CaZrO3 (Cmcm) by DFT-PBEsol -> volume 12.4 Å³/atom; vs experimental value: CaZrO3 (Pm-3m): volume = 12.99 Å³/atom (diffraction)